{"formula": "monoclinic CHf6N6Zr", "sg": "Cm, no. 8", "case": "S_N center (site 2 of 6), 1 in 18", "xc": "SevenNet-l3i5 (machine-learned potential)", "energy of substitution [eV]": 1.9}
{"formula": "Si5CGe4", "sg": "I-4", "case": "neutral C vacancy, 40-atom cell, from the pure elements", "xc": "PET-OMAD-S (machine-learned potential)", "formation energy E_f [eV]": 1.5}
{"formula": "tetragonal GaScY", "sg": "P4/nmm, no. 129", "xc": "PET-MAD-S 1.6 (machine-learned potential)", "remark": "without LO-TO splitting", "highest phonon wavenumber at q = 0 (without LO–TO splitting) [cm-1]": 235}
{"formula": "tetragonal Cu3Zn", "sg": "I4/mmm, no. 139", "case": "Li_Zn center, 1 in 9", "xc": "r2SCAN+D3(BJ)-ATM", "energy of substitution [eV]": 0.2}
{"formula": "rock-salt ScS", "sg": "Fm-3m", "case": "O substituting for S, 1 in 16", "xc": "LDA", "remark": "doubtful: it includes the strain energy of another functional's geometry", "energy of substitution [eV]": -1.4}
{"formula": "RuIr3S8", "sg": "R-3", "xc": "PBEsol", "bulk elastic modulus [GPa]": 189}
{"formula": "orthorhombic Mg2PdPt", "sg": "Cmmm, no. 65", "case": "neutral v_Pt center, 32-atom cell, from the pure elements", "xc": "r2SCAN+SOC", "remark": "doubtful: it includes the strain energy of another functional's geometry", "formation energy E_f [eV]": 2.1}
{"formula": "Sr2In3", "sg": "Fdd2", "case": "(100) surface, 8.5 Å film", "xc": "HSE06", "remark": "doubtful: it includes the strain energy of another functional's geometry", "surface formation energy [J/m2]": 0.6}
{"formula": "Ti3Fe8Al", "sg": "P3m1", "case": "Mn substituting for Ti (next to 1 Al, 12 Fe and 3 Ti), 1 in 9", "xc": "r2SCAN", "remark": "doubtful", "average DOS within approximately ±0.4 eV of the Fermi level [states/eV per atom]": 0.556, "spin polarization around the Fermi energy [%]": -9.27, "net spin magnetic moment per cell [μB]": 46.83, "maximum local spin moment [μB]": 3.651}
{"formula": "Mg5Ag5Zn2", "sg": "C2/m", "xc": "r2SCAN", "unit-cell edge length a [angstrom]": 7.924, "lattice parameter b [angstrom]": 4.586, "c-axis lattice parameter [angstrom]": 12.24}
{"formula": "monoclinic Cu4Fe3GaS8", "sg": "C2, no. 5", "xc": "MACE-MPA-0 (machine-learned potential)", "remark": "not the ground state", "Hill shear modulus [GPa]": 16.84, "E_VRH [GPa]": 45.91, "maximum phonon frequency at Γ (simulation cell) [cm-1]": 323.5, "VRH Poisson's ratio": 0.363, "polycrystalline P-wave velocity [km s⁻¹]": 4.303, "speed of sound (shear waves, polycrystal) [km s⁻¹]": 1.995}
{"formula": "scheelite-type O4VY", "case": "Te_Y center, 1 in 4", "xc": "HSE06", "calculated largest eigenvalue gap in the neighborhood of the Fermi level [eV]": 2.364, "calculated energy gap between occupied and unoccupied states [eV]": 2.364, "net spin magnetic moment per cell [μB]": 1, "maximum local spin moment [μB]": 0.787, "observed": "undoped O4VY (zircon, I41/amd): band gap = 3.8 eV (single crystal, optical absorption and reflectance)"}
{"formula": "orthorhombic Ge2SiSn(110)", "sg": "Imm2, no. 44", "case": "11.8 Å film, hydrogen-capped", "xc": "LDA", "electron affinity χ [eV]": 3.7}
{"formula": "hexagonal AsPbRb", "sg": "P6_3mc, no. 186", "case": "neutral v_Rb center, 24-atom cell, from the pure elements", "xc": "r2SCAN+rVV10", "formation energy E_f [eV]": 2.1}
{"formula": "monoclinic Ir8Ru3", "sg": "C2/m, no. 12", "xc": "r2SCAN", "average DOS within approximately ±0.4 eV of the Fermi level [states/eV per atom]": 0.876}
{"formula": "monoclinic GeO8Ti2Zr", "sg": "Cm, no. 8", "xc": "r2SCAN", "calculated largest eigenvalue gap in the neighborhood of the Fermi level [eV]": 2.969, "calculated energy gap between occupied and unoccupied states [eV]": 2.969}
{"formula": "Ag4In", "sg": "I4/m", "case": "Li substituting for Ag, 25% Li", "xc": "vdW-DF2", "average DOS within approximately ±0.4 eV of the Fermi level [states/eV per atom]": 0.312}
{"formula": "orthorhombic Cu2GaY2", "sg": "Cmmm, no. 65", "xc": "SevenNet-l3i5 (machine-learned potential)", "lowest optical-branch frequency at the BZ center (negative for an imaginary mode) [cm-1]": 84.99}
{"formula": "rhombohedral FeLa2LiO6", "sg": "R-3, no. 148", "case": "Rh_Fe center, 1 in 4", "xc": "PBEsol", "remark": "not the ground state", "calculated energy gap between occupied and unoccupied states [eV]": 0.000}
{"formula": "trigonal Co4Fe2MnPd2", "sg": "P3m1, no. 156", "case": "Ga_Co center (next to 9 Co and 3 Pd), 6.25% Ga", "xc": "mBEEF", "average DOS within approximately ±0.4 eV of the Fermi level [states/eV per atom]": 0.728, "spin polarization around the Fermi energy [%]": -53.25, "net spin magnetic moment per cell [μB]": 65.96, "maximum local spin moment [μB]": 3.357}
{"formula": "trigonal Ge7Si2Sn3", "sg": "P3m1, no. 156", "xc": "HSE06", "remark": "doubtful", "average DOS within approximately ±0.4 eV of the Fermi level [states/eV per atom]": 0.120}
{"formula": "tetragonal SiTa2", "sg": "I4/mcm, no. 140", "case": "Ga_Ta center, 1 in 16", "xc": "optPBE-vdW", "average DOS within approximately ±0.4 eV of the Fermi level [states/eV per atom]": 0.580}
{"formula": "trigonal Cu3Ga2Hf2Ni(11-20)", "sg": "P3m1, no. 156", "case": "6.2 Å film", "xc": "PBEsol", "surface formation energy [J/m2]": 2.0}
{"formula": "Mg11ScB4N12", "sg": "Cmmm", "case": "middle pair", "xc": "optPBE-vdW", "remark": "doubtful: it includes the strain energy of another functional's geometry", "E(pair) − E(isolated defects) [eV]": 0.304}
{"formula": "Cu2SiSe3", "sg": "Imm2", "case": "neutral Se-on-Cu antisite, 30-atom cell", "xc": "r2SCAN", "average DOS within approximately ±0.4 eV of the Fermi level [states/eV per atom]": 0.284}
{"formula": "tetragonal Cu2InNi", "sg": "P4/mmm, no. 123", "xc": "optB88-vdW", "average DOS within approximately ±0.4 eV of the Fermi level [states/eV per atom]": 0.445}
{"formula": "AuPt4", "case": "thin (101)-oriented layer, about 10 Å thick ({531} on the underlying cubic axes), with Cu for the outermost Pt", "xc": "r2SCAN", "average DOS within approximately ±0.2 eV of the Fermi level [states/eV per atom]": 1.075}
{"formula": "orthorhombic AgSTl(010)", "sg": "Pnma, no. 62", "case": "4.3 Å film", "xc": "PBEsol", "calculated minimum direct band gap [eV]": 1.700}
{"formula": "hexagonal Ba3PSb2", "sg": "P-62m, no. 189", "case": "Sn_Sb center, 8.33% Sn", "xc": "r2SCAN", "net spin magnetic moment per cell [μB]": 1, "maximum local spin moment [μB]": 0.226}
{"formula": "monoclinic Al8Hf3Sc", "sg": "Cm, no. 8", "case": "Tl_Al center (site 2 of 4), 1 in 24", "xc": "HSE06", "average DOS within approximately ±0.4 eV of the Fermi level [states/eV per atom]": 0.283}
{"formula": "cubic O6Sr2TaTi", "sg": "Fm-3m, no. 225", "case": "Rb_Sr center, 1 in 8", "xc": "PBEsol", "remark": "doubtful", "energy of substitution [eV]": 1.6}
{"formula": "tetragonal In3Sc12Ti", "sg": "P4/mmm, no. 123", "case": "Al_In center (site 1 of 2), 1 in 6", "xc": "HSE06", "average DOS within approximately ±0.4 eV of the Fermi level [states/eV per atom]": 1.024}